Simulation summary

crystal; symmetry; system; method; remark; result; measured
tetragonal AsCeORu; P4/nmm; -; r2SCAN meta-GGA; -; enthalpy of formation -2.05 eV per atom; -
monoclinic AlSn2Zr5; C2/c; neutral interstitial Zr, 32-atom cell; r2SCAN meta-GGA; -; largest displacement of a host atom 0.802 Å; -
cubic Ta3W5; Im-3m; neutral W-on-Ta antisite, 32-atom cell, W-rich; r2SCAN meta-GGA; -; ΔEf -0.23 eV; -
monoclinic Al2InN6Sc3; Pm; Ga dopant on an Al site (site 2 of 2), 1 in 8; GGA-PBEsol; -; "computed maximum bandgap in the neighbourhood of the Fermi energy 1.264 eV; computed E_gap (HOMO-LUMO) 1.264 eV"; -
rhombohedral NbRb3Se3Te; R3m; neutral Nb-on-Te antisite, 32-atom cell; HISS; -; "computed maximum bandgap in the neighbourhood of the Fermi energy 1.786 eV; computed E_gap (HOMO-LUMO) 1.786 eV; net magnetic moment of the simulation cell (spin only) 5 μB; maximum site-projected spin moment 2.850 μB"; -
HfNiSc; -; thin (001)-oriented layer, about 8 Å thick (on the ordered crystal's own axes); r2SCAN meta-GGA; doubtful: the average over energy may be far from the value at the Fermi level itself, and can even change the other way; mean density of states in a window of roughly ±0.2 eV centred on EF 0.981 states/eV per atom; -
orthorhombic CoEuO3(100) slab; -; 10.6 Å film; GGA-PBEsol; doubtful; magnetic moment 0.98 Bohr magnetons per atom; -
monoclinic Ga3InSe3Te; Cm; two-dimensional structure, 1 layer; HSE06+D3; -; cleavage energy 0.18 J m⁻²; -
hexagonal AuPt(10-10) slab; P6_3/mmc; 9.7 Å film; HISS; doubtful; electron work function 5.48 eV; -
tetragonal protactinium; I4/mmm; -; r2SCAN meta-GGA; -; mean density of states in a window of roughly ±0.4 eV centred on EF 2.046 states/eV per atom; -
rhombohedral LaGaO3; R-3c; Nb substituting for La, 1 in 6; r2SCAN+D3(BJ)-ATM; -; "net magnetic moment of the simulation cell (spin only) 2 μB; maximum site-projected spin moment 1.196 μB"; -
orthorhombic SrZn3; Pmmn; Mg dopant on a Zn site (site 1 of 2), 4.17% Mg; r2SCAN meta-GGA; -; "lattice constant a 4.330 Å; unit cell dimension b 6.900 Å; lattice parameter c 6.055 Å; ⟨dNN⟩ (dopant site, 6-fold coordination) 2.692 Å; atomic volume change ΔΩ/Ω0 1.412 %"; -
CaMnNiP2; I-4m2; -; r2SCAN meta-GGA; doubtful: it relaxed to a cell whose proportions differ from the given one's by over 8%; enthalpy of formation -0.82 eV per atom; -
CsRb3Au4; R-3m; (10-10) surface, 8.3 Å film; GGA-PBEsol; -; ionization potential (IP) 3.43 eV; -
BaIr2Sn2; -; thin (010)-oriented layer, about 12 Å thick (on the ordered crystal's own axes), with Pb for the outermost Sn; GGA-PBEsol; -; mean density of states in a window of roughly ±0.2 eV centred on EF 0.602 states/eV per atom; -
A15 Nb3Pt; Pm-3n; Be substituting for Pt, 1 in 8; GGA-PBEsol; -; substitution energy E_sub 1.56 eV; -
monoclinic BiKO2; C2/c; -; HSE06 hybrid DFT; -; "lattice constant a 7.905 Å; unit cell dimension b 8.215 Å; lattice parameter c 5.960 Å; density 5.889 g cm⁻³; ⟨dNN⟩ 2.228 Å; lattice angle β of the conventional cell 125.3 deg"; a = 7.831, b = 7.909, c = 5.969 Å (single crystal, single-crystal diffraction, on the paper's own axes)
ZrPd6Bi; P4/mmm; Pb substituting for Bi, 1 in 4; r2SCAN meta-GGA; -; "lattice constant a 4.039 Å; lattice parameter c 8.134 Å; ⟨dNN⟩ (dopant site, 12-fold coordination) 2.901 Å; atomic volume change ΔΩ/Ω0 -0.310 %"; -
orthorhombic Co4InPb3Sn4; Amm2; -; HSE06 hybrid DFT; -; mean density of states in a window of roughly ±0.4 eV centred on EF 0.398 states/eV per atom; -
Pd8Cu; I4/mmm; (110) surface, 17.3 Å film; r2SCAN+SOC; -; electron work function 5.06 eV; -
orthorhombic Al3Pt(010) slab; Pnma; 11.5 Å film; r2SCAN+rVV10; -; electron work function 3.92 eV; -
tetragonal As2BaCuMg(100) slab; I-4m2; 4.2 Å film; r2SCAN meta-GGA; -; "⟨dNN⟩ 2.597 Å; film thickness measured between the outermost atomic centers 5.081 Å; minimum atomic pair distance r_min 2.367 Å"; -
monoclinic Ga2Hf2Pt(100) slab; C2/m; 9.0 Å film; WC; doubtful: it includes the strain energy of another functional's geometry; surface energy γ 1.97 J m⁻²; -
C4CuN4Ni; -; neutral C-on-N antisite in a sheet, 20-atom cell; HSE06 hybrid DFT; -; ionization potential (IP) 6.83 eV; -
monoclinic Br6K5Rb; Cm; -; r2SCAN meta-GGA; -; Debye temperature ΘD from the average sound velocity 163.1 K; -
trigonal HfSe5Te5Ti4; P3m1; -; r2SCAN+D3(BJ); -; "lattice constant a 3.692 Å; lattice parameter c 32.00 Å"; -
Nb2WRh3Al6; Cmmm; -; PET-OMat-S (machine-learned potential); -; V/N 15.0 Å^3/atom; -
triclinic Ba2GaPSn; P-1; neutral H interstitial, 30-atom cell, from the pure elements; SG4; doubtful: it includes the strain energy of another functional's geometry; ΔEf 0.21 eV; -
tetragonal CdMg2O4Zn(100) slab; I-42m; 7.1 Å film; vdW-DF2; -; ionization potential (IP) 6.54 eV; -
tetragonal BiIn2Pd8; P4/mmm; neutral In-site vacancy, 33-atom cell, from the pure elements; r2SCAN meta-GGA; -; ΔEf 3.60 eV; -
orthorhombic perovskite GaO3Y(100) slab; -; 5.5 Å film; HISS; -; ionization potential (IP) 7.30 eV; -
triclinic Ge5Se3Sn2Te4; P1; neutral Sn-site vacancy (next to 2 Se and 4 Te), 28-atom cell, from the pure elements; r2SCAN meta-GGA; -; ΔEf 0.77 eV; -